When Sr2ZrNbO6 in P4/mmm is calculated with DFT-PBEsol, the volume is 14 Å³/atom.

When Y6InAlN8 in C2/m (+1.5% axial strain in the [100] direction) is calculated with DFT-PBEsol, the volume is 13 Å³/atom.

We ran DFT-PBEsol on LiCdIn2 in F-43m and found that its volume is 22 Å³/atom.

When In4GaSb5 in Imm2 is calculated with PET-OMAD-S (machine-learned potential), the volume is 33 Å³/atom.

We ran MEAM (force field) on Mn2Fe3Co3 in Pmm2 (+2.4% axial strain in the [100] direction) and found that its volume is 12 Å³/atom.

When SnGeSi2O8 in Pm (+1.6% axial strain in the [001] direction) is calculated with rigid-ion Morse (force field), the volume is 10 Å³/atom.

We ran SevenNet-l3i5 (machine-learned potential) on ScInTe2H2 in Pmm2 (remark: doubtful: it relaxed to a cell whose proportions differ from the given one's by over 8%) and found that its volume is 20 Å³/atom.

When WMo3SeTe7 in P3m1 (-1.5% biaxial strain parallel to (0001)) is calculated with rVV10, the volume is 25 Å³/atom.

We ran DFT-PBEsol on Ga2NP in P3m1 (-1.5% biaxial strain parallel to (0001)) and found that its volume is 15 Å³/atom.

When Hf2TiS6 in Immm is calculated with DFT-PBE, the volume is 19 Å³/atom.

We ran DFT-PBEsol on NaSbTe2 in R-3m and found that its volume is 31 Å³/atom.

When KDyS2 in R-3m is calculated with DFT-PBE, the volume is 26 Å³/atom. As measured, it has a volume of 25.68 Å³/atom (294 K, diffraction).

When CrCoCl3Br3 in R3 is calculated with rev-vdW-DF2, the volume is 23 Å³/atom.

When bcc Fe in Im-3m is calculated with DFT-PBEsol, the volume is 11 Å³/atom. In experiments on it, the volume is 11.84 Å³/atom (diffraction).

When Ag2In2IClBr2 in P4mm is calculated with DFT-r2SCAN, the volume is 35 Å³/atom.

When PtNi3SiGe3 in Pm (-1% biaxial strain parallel to (001)) is calculated with DFT-PBE, the volume is 14 Å³/atom.

We ran DFT (LDA) on Cu2Cl3 in R-3c and found that its volume is 17 Å³/atom.

We ran CHGNet 0.3.0 (machine-learned potential) on ThCr2Si2-type YIr2Si2 and found that its volume is 17 Å³/atom. Measurements on YIr2Si2 (P4/nmm) find a volume of 16.12 Å³/atom (293 K, diffraction).

When tetragonal perovskite KNbO3 is calculated with PET-OMat-S (machine-learned potential), the volume is 14 Å³/atom. Experiment gives it a volume of 12.98 Å³/atom (diffraction).

When Au5HCl4 in I4/mmm (at 4.5 GPa) is calculated with r2SCAN+D3(BJ), the volume is 20 Å³/atom.

We ran PET-OMAD-S (machine-learned potential) on NbW3 in P4/mmm and found that its volume is 16 Å³/atom.

We ran bond-order (force field) on ZnCdTe2 in R3m (+0.75% biaxial strain parallel to (0001)) and found that its volume is 31 Å³/atom.

We ran vdW-DF on GaAlSb2 in P3m1 and found that its volume is 32 Å³/atom.

We ran PET-MAD-S 1.6 (machine-learned potential) on Ti7C3N4 in R3m (+1.5% biaxial strain parallel to (11-20)) and found that its volume is 10 Å³/atom.

We ran PET-OMAD-S+D3(BJ) (machine-learned potential) on InGaSSe in P-6m2 (+0.75% biaxial strain parallel to (0001)) and found that its volume is 24 Å³/atom.

When PtS in P4_2/m is calculated with PET-OMAD-S (machine-learned potential), the volume is 17 Å³/atom. Experiment gives PtS (P42/mmc) a volume of 18.36 Å³/atom (diffraction).

We ran PET-OMat-S (machine-learned potential) on Pt4Ni2Ge3 in Amm2 and found that its volume is 15 Å³/atom.

When Fe3Co3Pt2 in Pmmm (+0.75% axial strain in the [100] direction) is calculated with MACE-MPA-0 (machine-learned potential), the volume is 13 Å³/atom.

When In3GaP2As2 in Cm is calculated with MACE-MPA-0 (machine-learned potential), the volume is 27 Å³/atom.

When L12 LaPd3 in Pm-3m is calculated with DFT-PBEsol, the volume is 18 Å³/atom. Measurements on it find a volume of 18.89 Å³/atom (diffraction).

When Fe4CdB4Pb in Cmmm is calculated with DFT-PBE, the volume is 11 Å³/atom.

We ran PW91 on Zr5TaC4 in P3m1 (at 4.5 GPa) and found that its volume is 15 Å³/atom.